Simulation summary

Pt3Sn4 (C2/m) / r²SCAN / mean atomic volume: 21 Å3/atom
hexagonal Ga3Pt9B4 (P-62c) / r²SCAN / mean atomic volume: 13 Å3/atom [measured: volume = 13.21 Å³/atom (diffraction)]
rhombohedral TiCoF6 (R-3) / r²SCAN+U / mean atomic volume: 13 Å3/atom
triclinic C18H20N8NiO2 (P-1) / r²SCAN+rVV10 / mean atomic volume: 9 Å3/atom
V2CrCo3 (Cmmm) / r²SCAN / mean atomic volume: 12 Å3/atom
Y4SnBi2 (I-42d) / r²SCAN+rVV10 / mean atomic volume: 29 Å3/atom
Sc6NiCu5 (Cmmm) / r²SCAN / mean atomic volume: 17 Å3/atom
monoclinic KCmSiSe4 (P2_1) / r²SCAN+rVV10 / mean atomic volume: 28 Å3/atom
triclinic Na2BaSe2O6 (P-1) / r²SCAN / mean atomic volume: 17 Å3/atom
monoclinic AcRbSiSe4 (P2_1/m) / r²SCAN+rVV10 / mean atomic volume: 31 Å3/atom
AuTiF6 (P-1) / r²SCAN+U+rVV10 / mean atomic volume: 14 Å3/atom
orthorhombic Co2SrSbN (Cmcm) / r²SCAN / mean atomic volume: 17 Å3/atom
Y3SbS (Cmcm) / r²SCAN+rVV10 / mean atomic volume: 26 Å3/atom
Pd2Pt5Cu2 (C2/m) / r²SCAN / mean atomic volume: 14 Å3/atom
cubic Ag3SrO4 (Pm-3n) / r²SCAN / mean atomic volume: 14 Å3/atom
tetragonal RhFeCaGe2 (I-4m2) / r²SCAN / mean atomic volume: 17 Å3/atom